Computed values

We ran PET-OMAD-S (machine-learned potential) on a B-for-Si substitution in Ag₂ZnSiTe₄ (I4̄2m) (on 1 of 5 sublattice sites) and found that its ΔE_sub is 1.03 eV.
When a Zn-for-Cu substitution in Ag₂CuTaTe₄ (P4̄2m) (on 1 of 4 sublattice sites) is calculated with DD-PBE0, the theoretical largest gap near EF is 0.964 eV, the theoretical energy gap between occupied and unoccupied states is 0.570 eV, the total magnetization of the cell is 0.988 μ_B and the largest single-site spin moment (m_max) is 0.329 μ_B.
We ran r2SCAN on the (101̄0) Cs₂ScCoBr₆ surface (P3̄m1) (6.6 Å thick) and found that its ionization energy is 3.39 eV.
We ran r2SCAN on a (100) film of Sr2IrO3 (about 7 Å thick (on the ordered crystal's own axes), with Co for the outermost Ir) and found that its electronic DOS in a window of about ±0.2 eV centered on the Fermi energy is 0.299 states/eV per atom, its spin polarization P close to the Fermi level is -4.07 % and its largest single-site spin moment (m_max) is 2.009 μ_B.
We ran r2SCAN on the (010) PdPt₃Ge₂ surface (Pmc2₁) (15.2 Å thick) and found that its work function Φ is 4.92 eV.
We ran PET-MAD-S 1.6 (machine-learned potential) on polonium (Pm3̄m) and found that its atomic volume is 36.8 Å3/atom. When it is measured, the volume is 37.43 Å³/atom (283 K, diffraction).
When a Ge-for-Si substitution in LaRu₂Si₂N (I4/mmm) (10% Ge-doped) is calculated with PBEsol, the electronic DOS in a window of about ±0.4 eV centered on the Fermi energy is 0.403 states/eV per atom.
We ran LDA on the (010) surface of Ag5Cu4 (Fmm2) (11.8 Å film) (remark: doubtful: it includes the strain energy of another functional's geometry) and found that its surface energy per unit area is 1.57 J/m2.
When a neutral Zr monovacancy in MgSc₂ZrO (P4/mmm) (40-atom supercell, referenced to the pure elements) is calculated with BLYP (remark: doubtful: it includes the strain energy of another functional's geometry), the defect formation enthalpy ΔHf is 0.85 eV.
We ran rev-vdW-DF2 on In₂Al₄Te₅Se (Cm) and found that its heat of formation is -0.39 eV per atom.
When the (112̄0) Ti₂GaC surface (R3̄m) (4.6 Å thick) is calculated with r2SCAN+SOC, the surface energy per unit area is 2.54 J/m2.
We ran PET-OMat-S (machine-learned potential) on Ru₃Ni₂Al₅ (P2/m) and found that its atomic volume is 13.0 Å3/atom.
When a neutral W monovacancy (site 2 of 2) in TiWN₂ (P3m1) (32-site supercell) is calculated with r2SCAN, the average nearest-neighbor outward relaxation at the defect site is 0.093 Å and the largest host-atom relaxation distance is 0.283 Å.
When La6Ru2Zn (C2/m) is calculated with r2SCAN, the heat of formation is -0.25 eV per atom.
When the (100) surface of SrPt2CuGa (I-4m2) (8.3 Å film) is calculated with r2SCAN+SOC, the electronic DOS in a window of about ±0.2 eV centered on the Fermi energy is 0.460 states/eV per atom.
We ran r2SCAN on Mg₃Ag₂Ga₉ (Immm) and found that its lattice constant a is 4.327 Å, its b lattice parameter is 9.623 Å and its c-axis lattice parameter is 12.12 Å.